Computed values

compound & space group & theory & remark & volume [Å³ per atom] & expt. \\
\hline
ordered Si0.3125Ge0.6875 & Pm, No. 6 & r²SCAN+rVV10 & - & 21.8 & - \\
MgCuAl2 & Cmcm & PBE+D3 & - & 16.3 & volume = 16.55 Å³/atom (diffraction) \\
ordered Hf0.25Ti0.75O2 & I-42m, No. 121 & DFT-PBEsol & - & 10.0 & - \\
beta-Mg2P2O7 & C2/m & DFT-PBEsol & - & 10.7 & volume = 10.69 Å³/atom (diffraction) \\
SiSn & P63mc & DFT-r2SCAN & - & 27.2 & - \\
CaPbS2 (calcium lead sulfide) & R-3m, No. 166 & PET-OMAD-S (machine-learned potential) & - & 24.2 & - \\
ordered Ge0.5Si0.5O2 & F222, No. 22 & SevenNet-l3i5+D3(BJ) (machine-learned potential) & - & 15.1 & - \\
RbTlBi2O4 & C2 & DFT-PBE & - & 23.1 & - \\
ordered LiBr0.5Cl0.5 & P4/mmm, No. 123 & PET-OMat-S+D3(BJ) (machine-learned potential) & - & 17.7 & - \\
Ta2HfGe2Si4 & C222, No. 21 & DFT-PBEsol & - & 15.3 & - \\
α-HgNa & - & SevenNet-0 (machine-learned potential) & doubtful & 26.4 & volume = 25.26 Å³/atom (diffraction) \\
In2TlSbS4 & I-42m, No. 121 & DFT-PBE & - & 29.8 & - \\